Computed values

NbZr<sub>2</sub>HfO<sub>8</sub> in Pmm2; PBE (remark: doubtful); density of states within about 0.4 eV of the Fermi level: 0.256 states/eV per atom
ordered TaAs<sub>0.5</sub>P<sub>0.5</sub> in P-6m2, ordering with P-6m2 symmetry, 25% of pairs unlike; PBEsol; density of states within about 0.4 eV of the Fermi level: 0.189 states/eV per atom
spinel cobalt orthotitanate in Fd-3m; WC; density of states within about 0.4 eV of the Fermi level: 0.678 states/eV per atom; largest spin moment on one atom: 2.516 μB; vs expt.: Co2TiO4 (alloy, Fd-3m): ordered moment = 2.11 μB (for Co, 1.6 K, neutron powder diffraction)
Ni7AuIn4 in P-6m2, at 16 GPa; PBEsol; density of states within about 0.4 eV of the Fermi level: 0.596 states/eV per atom
ordered Hf<sub>0.5</sub>Ti<sub>0.5</sub>MoO<sub>4</sub> in P2/m, uniaxial strain ε = +1% along [001]; r2SCAN; density of states within about 0.4 eV of the Fermi level: 0.305 states/eV per atom; spin polarisation near the Fermi level: 99.37 %; largest spin moment on one atom: 1.051 μB; energy relative to the unstrained cell: 0.504 meV/atom; uniaxial stress, positive in tension: 1.421 GPa
WTaS<sub>2</sub>Se<sub>2</sub> in P3m1; LDA (remark: doubtful); density of states within about 0.4 eV of the Fermi level: 0.343 states/eV per atom
Sn<sub>2</sub>InAu<sub>9</sub> in P2, (001) plane strained biaxially by +3.6%; PBEsol; density of states within about 0.4 eV of the Fermi level: 0.330 states/eV per atom; mean in-plane stress, positive in tension: 2.657 GPa
Fe<sub>5</sub>CuSe<sub>6</sub> in P-3m1; PBE; density of states within about 0.4 eV of the Fermi level: 0.932 states/eV per atom; spin polarisation near the Fermi level: -16.74 %; largest spin moment on one atom: 2.108 μB
Zr<sub>2</sub>CN in C2/c; PBE; density of states within about 0.4 eV of the Fermi level: 0.241 states/eV per atom
Cr<sub>2</sub>WB<sub>3</sub> in C2/m; PBE+rVV10L; density of states within about 0.4 eV of the Fermi level: 0.619 states/eV per atom
SnFe<sub>6</sub>LiGe<sub>3</sub> in R3m; MS2; density of states within about 0.4 eV of the Fermi level: 0.500 states/eV per atom; spin polarisation near the Fermi level: -48.42 %; largest spin moment on one atom: 1.667 μB
AlMg<sub>10</sub>As in Amm2, uniaxial strain ε = -1.2% along [010]; MS2; density of states within about 0.4 eV of the Fermi level: 0.373 states/eV per atom
ordered AuIn<sub>1.5</sub>Al<sub>0.5</sub> in Cmmm; PBEsol (remark: doubtful); density of states within about 0.4 eV of the Fermi level: 0.299 states/eV per atom
MoHfTe<sub>4</sub> in Pm, in the WMoTe<sub>4</sub> lattice; LDA; density of states within about 0.4 eV of the Fermi level: 0.405 states/eV per atom
Ti5Nb2N7 in C2/m, C2/m order with 38% unlike pairs; PBE; density of states within about 0.4 eV of the Fermi level: 0.439 states/eV per atom; energy relative to the C2/m order with 48% unlike pairs: 0.257 meV/atom
PtCrO2 in C2/m, +3.6% uniaxial strain along [001], other dimensions held; PBEsol; density of states within about 0.4 eV of the Fermi level: 0.247 states/eV per atom; largest spin moment on one atom: 2.557 μB; energy relative to the unstrained cell: 24.40 meV/atom; uniaxial stress, positive in tension: 19.61 GPa
Nb<sub>6</sub>CN<sub>5</sub> in P2/m; PBEsol; density of states within about 0.4 eV of the Fermi level: 0.428 states/eV per atom
Ga6SbBi5 in Cm, -1.5% uniaxial strain along [010]; PBEsol (remark: doubtful); density of states within about 0.4 eV of the Fermi level: 0.093 states/eV per atom; energy relative to the unstrained cell: 1.434 meV/atom
ordered Ta<sub>0.5</sub>Nb<sub>0.5</sub>C in P-6, (10-10) in-plane biaxial strain of -3%, no out-of-plane cell relaxation; PBE; density of states within about 0.4 eV of the Fermi level: 0.558 states/eV per atom
Sn<sub>5</sub>SbAs<sub>6</sub> in Cm; LDA; density of states within about 0.4 eV of the Fermi level: 0.378 states/eV per atom
spinel Ni<sub>2</sub>MnO<sub>4</sub>; PBEsol (remark: not the ground state; doubtful); density of states within about 0.4 eV of the Fermi level: 0.945 states/eV per atom; spin polarisation near the Fermi level: 4.44 %; largest spin moment on one atom: 3.007 μB
MoNbZrN<sub>3</sub> in P2<sub>1</sub>/m, uniaxial [001] strain of +2%, laterally clamped; PBEsol; density of states within about 0.4 eV of the Fermi level: 0.233 states/eV per atom; energy relative to the unstrained cell: 6.927 meV/atom; uniaxial stress, positive in tension: 10.81 GPa
lithium niobite in P3m1, under an applied pressure of 2 GPa; rev-vdW-DF2; density of states within about 0.4 eV of the Fermi level: 0.266 states/eV per atom
VNaPO<sub>5</sub> in C2/c, FM state; PBEsol; density of states within about 0.4 eV of the Fermi level: 0.248 states/eV per atom; spin polarisation near the Fermi level: 97.77 %